SrLaFeTiO6 (F-43m, No. 216), +1.5% strain along the [111] axis, no transverse cell relaxation; PBEsol; DOS near EF (about ±0.2 eV): 0.398 states/eV per atom; spin polarisation near the Fermi level: -99.97 %; maximum atom-resolved spin moment: 0.936 Bohr magnetons; strain energy: 2.409 meV atom⁻¹; stress along the uniaxial loading direction (positive for tension): 4.924 GPa
TiW (Pm-3m, No. 221); r2SCAN; DOS near EF (about ±0.2 eV): 1.604 states/eV per atom; ⟨vF⟩: 4.641 10⁵ m/s
Sr2ZrTiO6 (Fm-3m); vdW-DF; atomic volume: 13.7 A^3/atom
CuO2 (Cmcm); PBE+D3(BJ); unit cell dimension a: 2.824 Å; b: 9.769 Å; unit-cell parameter c: 4.204 Å; ρ: 5.472 g/cm³; nearest-neighbor distance averaged over all atoms: 1.881 Å
SnGe3SSe3 (Pm), at 1 GPa; HSE06; calculated minimum vertical band gap: 1.343 eV
alpha-Sn; GFN1-xTB (tight binding); atomic volume: 34.4 A^3/atom; vs experiment: volume = 34.19 Å³/atom (diffraction)
Ge3Si5 (P3m1), -0.5% biaxial strain in the (0001) plane; PBEsol; unit cell dimension a: 3.874 Å; unit-cell parameter c: 12.87 Å; ρ: 3.558 g/cm³; nearest-neighbor distance averaged over all atoms: 2.372 Å; min. Ge–1NN distance: 2.384 Å; largest Ge–ligand distance in the first coordination shell: 2.463 Å
Ta2CuAl (Pmmm, No. 47); WC; DOS near EF (about ±0.2 eV): 0.545 states/eV per atom